{"formula": "Cr3RhN", "sg": "Pm-3m", "xc": "DFT-r2SCAN", "remark": "In frozen waves, with the same functional and other k-points, the mode nearest to the one at 155 cm⁻¹ lies at 144, so that frequency is doubtful; In frozen waves, with the same functional and other k-points, the mode nearest to the one at 160 cm⁻¹ lies at 171, so that frequency is doubtful; In frozen waves, with the same functional and other k-points, the mode nearest to the one at 649 cm⁻¹ lies at 675, so that frequency is doubtful", "dν/dP of the highest-wavenumber mode [cm-1/GPa]": 6.1, "−∂ln ν/∂ln V for the topmost phonon mode": 1.54, "min. Grüneisen γ (modes ≥ 50 cm-1)": 0.48, "K_0 [GPa]": 163}
{"formula": "Cu2HgO4", "sg": "I4_1/amd", "xc": "DFT-r2SCAN", "dν/dP of the highest-wavenumber mode [cm-1/GPa]": 2.5, "−∂ln ν/∂ln V for the topmost phonon mode": 0.23, "min. Grüneisen γ (modes ≥ 50 cm-1)": -0.5, "K_0 [GPa]": 60}
{"formula": "Ca2Si5N8", "sg": "Cc", "xc": "DFT-r2SCAN", "dν/dP of the highest-wavenumber mode [cm-1/GPa]": 6.0, "−∂ln ν/∂ln V for the topmost phonon mode": 0.95, "min. Grüneisen γ (modes ≥ 50 cm-1)": -3.1, "K_0 [GPa]": 174}
{"formula": "PdAsS", "sg": "P213", "xc": "DFT-r2SCAN", "dν/dP of the highest-wavenumber mode [cm-1/GPa]": 2.4, "−∂ln ν/∂ln V for the topmost phonon mode": 0.78, "min. Grüneisen γ (modes ≥ 50 cm-1)": 0.3, "K_0 [GPa]": 110}
{"formula": "SbPO4 (antimony phosphate)", "sg": "P2_1/m", "xc": "r²SCAN+rVV10", "dν/dP of the highest-wavenumber mode [cm-1/GPa]": 3.5, "−∂ln ν/∂ln V for the topmost phonon mode": 0.13, "min. Grüneisen γ (modes ≥ 50 cm-1)": -0.4, "K_0 [GPa]": 40, "measured": "bulk modulus = 36 GPa (monoclinic layered, 300 K, high-pressure powder XRD)"}
{"formula": "AgZnCr4S8", "sg": "F-43m", "xc": "DFT-r2SCAN", "dν/dP of the highest-wavenumber mode [cm-1/GPa]": 6.7, "−∂ln ν/∂ln V for the topmost phonon mode": 1.58, "min. Grüneisen γ (modes ≥ 50 cm-1)": -0.1, "K_0 [GPa]": 91}
{"formula": "WRu3", "sg": "Pmmn", "xc": "DFT-r2SCAN", "dν/dP of the highest-wavenumber mode [cm-1/GPa]": 1.5, "−∂ln ν/∂ln V for the topmost phonon mode": 2.14, "min. Grüneisen γ (modes ≥ 50 cm-1)": 1.8, "K_0 [GPa]": 332}
{"formula": "Tl2O (thallium(I) oxide)", "sg": "R-3m", "xc": "r²SCAN+rVV10", "dν/dP of the highest-wavenumber mode [cm-1/GPa]": 5.4, "−∂ln ν/∂ln V for the topmost phonon mode": 0.37, "min. Grüneisen γ (modes ≥ 50 cm-1)": -0.76, "K_0 [GPa]": 28}
{"formula": "infinite-layer SrCuO2", "sg": "P4/mmm", "xc": "DFT-r2SCAN", "dν/dP of the highest-wavenumber mode [cm-1/GPa]": 7.3, "−∂ln ν/∂ln V for the topmost phonon mode": 1.68, "min. Grüneisen γ (modes ≥ 50 cm-1)": 1.39, "K_0 [GPa]": 118}
{"formula": "CrFeP", "sg": "Pnma", "xc": "DFT-r2SCAN", "dν/dP of the highest-wavenumber mode [cm-1/GPa]": 3.6, "−∂ln ν/∂ln V for the topmost phonon mode": 1.42, "min. Grüneisen γ (modes ≥ 50 cm-1)": 1.08, "K_0 [GPa]": 182}
{"formula": "Sc2V3O8", "sg": "P-1", "xc": "r²SCAN+U", "dν/dP of the highest-wavenumber mode [cm-1/GPa]": 4.5, "−∂ln ν/∂ln V for the topmost phonon mode": 1.20, "min. Grüneisen γ (modes ≥ 50 cm-1)": 0.58, "K_0 [GPa]": 187}
{"formula": "half-Heusler MnPtSb", "xc": "DFT-r2SCAN", "dν/dP of the highest-wavenumber mode [cm-1/GPa]": 3.3, "−∂ln ν/∂ln V for the topmost phonon mode": 2.21, "min. Grüneisen γ (modes ≥ 50 cm-1)": 2.1, "K_0 [GPa]": 118}
{"formula": "Zr4RhZn", "sg": "P4/mmm", "xc": "DFT-r2SCAN", "dν/dP of the highest-wavenumber mode [cm-1/GPa]": 2.2, "−∂ln ν/∂ln V for the topmost phonon mode": 1.18, "min. Grüneisen γ (modes ≥ 50 cm-1)": 1.18, "K_0 [GPa]": 120}
{"formula": "Ba2ZnMoN4", "sg": "Pmmn", "xc": "DFT-r2SCAN", "dν/dP of the highest-wavenumber mode [cm-1/GPa]": 5.3, "−∂ln ν/∂ln V for the topmost phonon mode": 0.53, "min. Grüneisen γ (modes ≥ 50 cm-1)": -0.12, "K_0 [GPa]": 91}
{"formula": "hexagonal SrNiO3", "sg": "P63/mmc", "xc": "r²SCAN+U", "dν/dP of the highest-wavenumber mode [cm-1/GPa]": 5.1, "−∂ln ν/∂ln V for the topmost phonon mode": 0.80, "min. Grüneisen γ (modes ≥ 50 cm-1)": 0.11, "K_0 [GPa]": 106}
{"formula": "AgCoF5", "sg": "C2/c", "xc": "r²SCAN+U", "dν/dP of the highest-wavenumber mode [cm-1/GPa]": 3.3, "−∂ln ν/∂ln V for the topmost phonon mode": 0.19, "min. Grüneisen γ (modes ≥ 50 cm-1)": -1.8, "K_0 [GPa]": 32}